Benchmark for B2 RbI

Bulk modulus. In the lab it is 10.1 GPa (CsCl structure, high-pressure phase, equation-of-state fit extrapolated to zero pressure, high-pressure X-ray diffraction) and 13.7 GPa (extrapolated to zero pressure, where this structure is unstable, at 300 K, by x-ray diffraction under compression, on a polycrystal). Calculations give 11.18 GPa with PBE, 13.04 GPa with PET-OMAD-S (machine-learned potential), 15.6 GPa with r2SCAN+rVV10, 13.07 GPa with MS2 and 13.73 GPa with PBEsol.